DFT results

We ran GGA-PBEsol on KNa₂Sb [Fm-3m, no. 225] (remark: without LO-TO splitting) and found that its ω_max(Γ) is 149 cm⁻¹. When Zn5STe4 [R3m] is calculated with PET-MAD-S 1.6 (machine-learned potential) (remark: without LO-TO splitting), the ω_max(Γ) is 303 cm⁻¹. When Pb₄SSe₂Te [P2/m, no. 10] (+1.6% biaxial strain in the (001) plane, other dimensions held) is calculated with GGA-PBEsol (remark: without LO-TO splitting), the ω_max(Γ) is 156 cm⁻¹. When InPd2Cu [Fm-3m] is calculated with HSE (remark: without LO-TO splitting), the ω_max(Γ) is 182 cm⁻¹. When alpha-Sr₂VO₄ (+0.8% biaxial strain in the (100) plane) is calculated with r²SCAN (remark: without LO-TO splitting), the ω_max(Γ) is 572 cm⁻¹. As measured, unstrained Sr2VO4 (tetragonal K2NiF4-type, I4/mmm) has a highest zone-centre phonon of 612 cm⁻¹ (ceramic, 13 K, infrared reflectivity). When AlSb₂O₄Br [P4/mmm, no. 123] is calculated with MACE-MPA-0 (machine-learned potential) (remark: without LO-TO splitting), the ω_max(Γ) is 616 cm⁻¹. When La₃Sb₂Se [P-3m1, no. 164] is calculated with GGA-PBEsol (remark: without LO-TO splitting), the ω_max(Γ) is 155 cm⁻¹. We ran MACE-MPA-0 (machine-learned potential) on CaAg3Ga2 [Cmmm] (+2% biaxial strain in the (001) plane, other dimensions held) (remark: without LO-TO splitting) and found that its ω_max(Γ) is 167 cm⁻¹.